First-principles data

According to r²SCAN+rVV10, BiAsS3 (P21/m) has a D_calc of 5.20 g cm⁻³, an energy above the convex hull of competing phases of 51 meV/atom and a crystal binding energy relative to isolated atoms of 3.23 eV per atom.
At the r²SCAN level, CaB2H8 (Pmna) shows a D_calc of 1.32 g cm⁻³ and a crystal binding energy relative to isolated atoms of 3.17 eV per atom. When CaB2H8 (phase not stated) is measured, the density is 1.069 g/cm³.
According to r²SCAN+rVV10, SbPS4 (P21) has a volume per atom of 24.6 A^3/atom. As measured, SbPS4 (P-1) has a volume of 25.58 Å³/atom (293 K, diffraction).
According to r²SCAN+rVV10, BiLiS2 (Pnma) has a D_calc of 5.01 g cm⁻³, an energy above the convex hull of competing phases of 28 meV/atom and a crystal binding energy relative to isolated atoms of 3.41 eV per atom.